Calculated properties

Compound; Space group; System; Functional; Remark; Result; experiment
C12H12Cl4N2Pt; P-1; -; HISS; -; calculated lowest direct band-gap energy E_dir 2.495 eV; -
Co4Ta5W; P4/mmm; -; EAM (force field); -; volume 14.8 Å³ per atom; -
Cd6SSe2Te3; C2/m; -; PET-MAD-S 1.6 (machine-learned potential); without LO-TO splitting; highest phonon wavenumber at q = 0 (without LO–TO splitting) 183 1/cm; -
AsGaPt5; P4/mmm; -; r2SCAN+rVV10; doubtful: it includes the strain energy of another functional's geometry; formation enthalpy -0.39 eV/atom; -
FScSe; C2/m; -; vdW-DF-cx; -; hole effective mass mh* harmonically averaged over directions 0.735 m₀; -
WY2; I4/mmm; at 8 GPa; TM; -; volume 22.9 Å³ per atom; -
C24H16S2; P21; at 1 GPa; rVV10; -; volume 9.4 Å³ per atom; C24H16S2 (P21) at ambient pressure: volume = 10.48 Å³/atom (293 K, diffraction)
NiGe; P213; -2% uniaxial strain along [111]; DFT-r2SCAN; -; "energy difference ΔE with respect to the unstrained lattice 2.433 meV per atom; uniaxial stress (tension positive) -2.784 GPa"; -